MACE-MPA-0 (a learned potential that was trained on PBE), at its own relaxed structure and not DFT's predicts that anti-CdI2-type ditantalum carbide has a volume per atom of 13.8 Å³ per atom. Measurements on it find a volume of 13.77 Å³/atom (293 K, diffraction).
RPA gives L12 Au$_3$Pd [Pm$\bar{3}$m] (single point on the r2SCAN geometry) a heat of formation of -0.07 eV atom⁻¹. Experiment gives Au3Pd (alloy, Fm-3m) a formation enthalpy of -32 kJ/mol (298 K, direct reaction calorimetry).
HSE06, corrected for spin-orbit coupling gives Bi$_2$Ga$_4$O$_9$ [Pbam] a calculated minimum direct band gap of 4.23 eV. In experiments on it, the band gap is 2.75 eV (powder).
PBE0 predicts that caesium germanium iodide [R3m] has a heat of formation of -0.92 eV atom⁻¹.